Calculations on the ordered Zr<sub>0.5</sub>Ti<sub>0.5</sub>O<sub>2</sub>(110) surface in C2/m (7.4 Å slab) with r2SCAN+D3(BJ) (remark: doubtful: it includes the strain energy of another functional's geometry) yield a γ<sub>surf</sub> of 0.9 J/m². With r2SCAN+rVV10, we obtain for a nanosheet of CrPS<sub>4</sub> in C2/m (layer count 2) a calculated energy gap of 1.2 eV. As measured, bulk CrPS4 (C2/m) has an optical gap of 1.4 eV (optical absorption edge). With DFT (PBEsol), we obtain for La<sub>3</sub>YO<sub>6</sub> in Pm a cell parameter a of 5.970 Å, a b lattice parameter of 3.854 Å, a c of 6.655 Å, a ρ<sub>calc</sub> of 6.525 g/cm^3, a mean nearest-neighbour distance of 2.330 Å and a lattice parameter β (conventional cell) of 90.18 °. With DFT (PBEsol), we obtain for Si2CGe in Cm a cell parameter a of 11.43 Å, a b lattice parameter of 3.404 Å, a c of 6.210 Å, a ρ<sub>calc</sub> of 3.926 g/cm^3, a mean nearest-neighbour distance of 2.027 Å and a lattice parameter β (conventional cell) of 99.54 °. With DFT (PBE), we obtain for the (010) face of Sb2SSeTe in P21/m, no. 11 (thickness t = 6.1 Å) (remark: doubtful: the cell's symmetry or starting geometry may have kept it from a lower structure) an IP of 4.8 eV. With DFT (PBEsol), we obtain for Fe8PbSbAs2 in I4mm a ρ<sub>calc</sub> of 8.991 g/cm^3, a mean nearest-neighbour distance of 2.451 Å, a cell parameter a of 5.386 Å, a c of 11.79 Å, an average nearest-neighbor distance around Sb (CN = 9) of 2.657 Å and an average nearest-neighbor distance around Pb (CN = 9) of 2.691 Å. Calculations on ordered GaSb<sub>0.5</sub>P<sub>0.5</sub> in P-4m2 with MACE-MPA-0 (machine-learned potential) yield a volume of 25 A^3/atom. With DFT (PBEsol), we obtain for ordered Si<sub>0.5</sub>Ge<sub>0.5</sub> in Cm (-1% biaxial strain in the (10-10) plane ({211} of the parent cubic lattice)) a cell parameter a of 6.821 Å, a b lattice parameter of 3.892 Å and a c of 9.521 Å.